Simulation summary

| Formula | Symmetry | Case | Method | Remark | Result | observed |
|---|---|---|---|---|---|---|
| intermetallic Zr6AuBi2 | P-62m, hexagonal | - | r2SCAN | - | density 9.293 g/cm³; mean distance to the nearest neighbour 2.921 Å; lattice constant a 7.909 Å; lattice constant c 3.834 Å; mean distance from the Au site to its 6 nearest neighbours 2.751 Å | - |
| MnFe5CoGe | P2/m | P2/m order with 29% unlike pairs | PBEsol | - | density of states within about 0.4 eV of the Fermi level 1.022 states/eV per atom; spin polarisation near the Fermi level 2.94 %; largest spin moment on one atom 2.401 μB; energy relative to the Pm order 3.167 meV/atom | - |
| chromium silver sulfide Cr2AgS4 | Fd-3m, cubic | noncoplanar tetrahedral spin state | HSE06 | - | largest spin moment on one atom 2.910 μB | - |
| MoTaS2Se2 | P-6m2, hexagonal | biaxially strained by +0.8% in the (0001) plane | r2SCAN+D3(BJ) | - | volume 20.2 Å³ per atom | - |
| intermetallic GdGa2 | P6/mmm, hexagonal | under uniaxial strain of +1% in the [1-100] direction | PET-OMat-S (machine-learned potential) | - | volume 21.7 Å³ per atom | unstrained GdGa2 (P6/mmm): volume 21.30 Å³/atom (diffraction) |
| intermetallic La4RhAg3 | Pmm2, orthorhombic | biaxially strained by -0.75% in the (100) plane | PET-OMat-S (machine-learned potential) | - | volume 27.7 Å³ per atom | - |
| HfBr2Cl | Amm2, orthorhombic | - | rev-vdW-DF2 | - | volume 28.4 Å³ per atom | - |
| palladium sulfide PdS2 | Pnnm, orthorhombic | - | r2SCAN | - | longest distance from S to its first shell of neighbours 2.023 Å | - |
| intermetallic Sc5RhAg4 | P4/mmm, tetragonal | - | PET-OMAD-S (machine-learned potential) | - | formation energy -0.44 eV per atom | - |
| BaSrSTe | R3m, rhombohedral | - | WC | - | volume 33.9 Å³ per atom | - |
| magnesium cobalt oxide MgCoO2 | P4/mmm, tetragonal | - | HSE06 | not the ground state; doubtful | computed band gap 1.25 eV | - |
| V3CrC4 | P4/mmm | - | PBEsol | - | bulk modulus 335 GPa | - |
| AgInBi | R3m | - | r2SCAN+rVV10 | - | density of states within about 0.2 eV of the Fermi level 0.363 states/eV per atom | - |
| zirconium tantalum tin selenide ZrTaSn2Se8 | P2/m, monoclinic | - | r2SCAN+D3(BJ) | - | volume 25.7 Å³ per atom | - |
| intermetallic ZrIrPb | P-62m, hexagonal | - | PBEsol | - | formation energy -0.40 eV per atom | - |
| intermetallic Lu4FeZn3 | P4/mmm, tetragonal | - | HSE06 | - | density of states within about 0.2 eV of the Fermi level 0.497 states/eV per atom | - |